Calculated properties

triclinic Ag$_2$CuAsO$_4$ (P1) by an independent-particle absorption spectrum (r²SCAN, shifted to HSE06's gap) -> computed energy of the absorption threshold above the fundamental gap 0.61 eV, birefringence at a wavelength of 589 nm 0.387, index of refraction at 589 nm 2.45
rhombohedral CdIn$_4$Sb$_4$S (R3m), temperature: 300 by Boltzmann equation in PET-MAD, on a structure that the potential relaxed and DFT didn't (remark: without scattering by electrons) -> κ$_{lat}$ along the b axis at 300 K from the phonon Boltzmann equation with a machine-learned potential 4.06 W/(m K), lattice contribution to the c-axis thermal conductivity at 300 K from Boltzmann transport theory with a machine learning potential (MLP) 4.11 W/(m K)
tetragonal Ba$_2$ZnGe$_2$O$_7$ (P$\bar{4}$2$_1$m) by r²SCAN's bands fitted to HSE06's (with spin-orbit coupling) -> E$_g$ of the adopted band structure in HSE06 with spin-orbit interaction 5.05 eV
HoFe2B2 (I4/mmm) by r²SCAN+DMFT at 600 K with a fixed double counting, paramagnetic, from the conductivity under 0.5 eV -> plasma energy from the DMFT conductivity integrated up to 0.5 eV 4.05 eV
rhombohedral Y-Cu-Al compound Y$_2$CuAl$_3$ (R$\bar{3}$m), spin-orbit: if heavy by r²SCAN with the coupling to phonons -> Sommerfeld coefficient γ (r2SCAN, SOC-corrected where applicable) 10.85 mJ/(mol K²)
tetragonal barium manganese oxide Ba$_2$MnO$_4$ (I4/mmm) by r2SCAN meta-GGA -> magnetic moment 0.00 Bohr magnetons per atom
monoclinic barium yttrium arsenide Ba$_2$YAs$_3$ (C2/m) by r2SCAN meta-GGA -> bulk modulus B 44 GPa
AgCuZnSnTe4 (I-4) by r²SCAN+rVV10 -> shear modulus G 19 GPa, elastic modulus (E) 50 GPa
orthorhombic Nd-Cu-Hg compound Nd$_2$Cu$_2$Hg (Cmmm) by rev-vdW-DF2 -> formation energy from the elements -0.35 eV atom⁻¹
ZnRh$_2$O$_4$ spinel, temperature: 300 by Boltzmann equation in PBEsol -> average lattice thermal conductivity at 300 K from the Boltzmann transport equation (PBEsol) 45.29 W/(m K), smallest eigenvalue of κ$_{lat}$ (PBEsol, phonon BTE, T = 300 K) 45.29 W/(m K), max/min anisotropy ratio of κ$_{lat}$ at 300 K from Boltzmann transport calculations using the PBEsol functional 1.00, mean frequency-normalised phonon broadening at 300 K from Boltzmann transport with the PBEsol functional 0.35 %, fraction of lattice thermal conductivity due to wave-like tunneling at 300 K from the Boltzmann transport equation with PBEsol 0.93 %
triclinic iron vanadium molybdenum oxide FeVMoO$_7$ (P$\bar{1}$) by r²SCAN+U+rVV10 -> mean atomic volume 14.1 Å3/atom [measured: volume 14.30 Å³/atom (153 K, diffraction)]
tetragonal Na$_2$CdGeO$_4$ (I$\bar{4}$) by r²SCAN, for one domain at 0 K -> absolute value of the piezoelectric charge constant d$_{33}$ along the c axis 0.0 pC/N
monoclinic calcium vanadium oxide Ca$_5$VO$_6$ (C2/m) by Boltzmann equation in the hybrid HSE06 (remark: without scattering by spins) -> ratio of maximum to minimum directional lattice thermal conductivity at 300 K from the Boltzmann transport equation with HSE06 1.16, smallest principal value of the HSE06 BTE lattice thermal conductivity tensor at 300 K 14.87 W/(m K), directionally averaged HSE06 κ$_L$ at 300 K 15.9 W/(m K)
cubic Sc-Os compound Sc$_{11}$Os$_4$(110) surface (Fm$\bar{3}$m) by r2SCAN meta-GGA -> surface energy per unit area 1.65 J m-2
cubic gallium aluminum antimonide Ga$_7$AlSb$_8$ (F$\bar{4}$3m), temperature: 300 by Boltzmann equation in PET-MAD, on a structure that the potential relaxed and DFT didn't -> direction-averaged lattice thermal conductivity at 300 K from the phonon BTE with a machine-learning interatomic potential 38.77 W/(m K), lattice thermal conductivity along the most conductive direction at 300 K from the Boltzmann transport equation with a machine-learned potential 38.77 W/(m K), lattice contribution to the thermal conductivity at 300 K, minimized over direction (Boltzmann equation, ML interatomic potential) 38.77 W/(m K), highest-to-lowest directional ratio of lattice thermal conductivity κ$_l$ at 300 K obtained by solving the BTE with a machine learning potential (MLP) 1.00, mean phonon thermal conductivity κ$_{ph}$ at 300 K for isotopically pure material (Boltzmann transport, machine-learned force field) 39.79 W/(m K), mean ratio of phonon linewidth to phonon frequency at 300 K from the Boltzmann equation with MLIP force constants 0.60 %
orthorhombic Cu$_2$CdSiS$_4$ (Pmn2$_1$) by strained cells' levels (r²SCAN, without spin-orbit coupling) -> hole deformation potential 1.2 eV
β-Si$_3$N$_4$ by r2SCAN meta-GGA -> formation energy from the elements -1.28 eV atom⁻¹ [measured: formation enthalpy -828 kJ/mol (powder, 298.15 K, fluorine combustion calorimetry)]
Li2Sm2Si3 (Cmcm) by r2SCAN meta-GGA -> shear modulus G 57 GPa, elastic modulus (E) 136 GPa
alpha-Ce$_3$Al by r2SCAN meta-GGA -> shear modulus G 23 GPa, elastic modulus (E) 57 GPa
tetragonal manganese gallium germanide MnGaGe (P4/nmm) by r2SCAN meta-GGA -> density 6.73 g/cc, decomposition energy ΔE$_d$ (compound minus competing phases) 38 meV atom⁻¹, atomization energy per atom 3.43 eV atom⁻¹, electronic DOS g(E$_F$) 0.43 per eV per atom
NaRh6As4 (P-6m2) by r²SCAN, from the optical spectrum -> ω$_p$,intra 2.87 eV
L12 Cu$_3$Al(100) surface by r2SCAN meta-GGA -> surface energy per unit area 1.77 J m-2
orthorhombic Y-Al compound YAl (Cmcm) by r2SCAN meta-GGA -> shear modulus G 36 GPa, elastic modulus (E) 92 GPa
tetragonal Be$_2$GeSiP$_4$ (I$\bar{4}$) by full matrix elements in PBEsol, on HSE06's bands -> μ$_e$ from full e–ph matrix elements 860 cm²/(V s)